| Formula | Symmetry | System | Theory | Remark | Result | experimental value |
|---|---|---|---|---|---|---|
| Ge7Si3 | R3m | - | r2SCAN+SOC | - | hole effective mass (harmonic mean over directions) 0.116 m_e | - |
| BaGa2Si2 | P-3m1, trigonal | - | HISS+SOC | - | calculated E_gap 0.0 eV | - |
| In4Ga3Sb3As4 | R3m, rhombohedral | - | PET-OMat-S (machine-learned potential) | - | lowest zone-center optical phonon frequency (negative if imaginary) 22.78 cm-1 | - |
| Al2B3P4As | R3m | - | r2SCAN | - | lowest zone-center optical phonon frequency (negative if imaginary) 84.16 cm-1 | - |
| YRuO3 | Pnma | +2.4% biaxial strain in the (010) plane | r2SCAN | - | electronic density of states near the Fermi level (within about 0.4 eV) 0.297 states/eV per atom; spin polarization near EF -71.31 %; highest spin moment of any atom 0.674 μB; ΔE vs. the undeformed cell 13.46 meV atom⁻¹; mean in-plane normal stress in the tension-positive convention 8.051 GPa | unstrained YRuO3 (Pnma): ordered moment = 0.33 μB (for Ru, 1.7 K, neutron powder diffraction) |
| La4Pt4SbAs3 | Imm2 | - | r2SCAN | - | electronic density of states near the Fermi level (within about 0.4 eV) 0.341 states/eV per atom | - |
| Pb3CaTe4 | Cmmm, orthorhombic | - | PBEsol | doubtful | static dielectric constant κ 77 | - |
| Rb2K3NaO2Te | Pmm2, orthorhombic | - | PBEsol | - | formation energy per atom -1.0 eV atom⁻¹ | - |
| Hf3TaC | Pm-3m | - | HISS | - | Poisson's ratio (Hill) 0.277; polycrystalline longitudinal sound velocity 4.625 km/s; isotropic aggregate VS 2.567 km/s; θD^el 323.5 K | - |
| CaWO4 | I4_1/a, tetragonal | - | PBEsol | - | formation energy per atom -2.7 eV atom⁻¹ | formation enthalpy = -1645.2 kJ/mol, or -2.8418 eV/atom (single crystal, 298 K) |
| In2Al3AsBi4 | R3m, rhombohedral | - | MGGAC | - | calculated E_gap 0.0 eV | - |
| Cd2Zn2SeS3 | C2, monoclinic | on the lattice of Mg2Zn2SeS3 | WC | - | calculated E_gap 1.3 eV | - |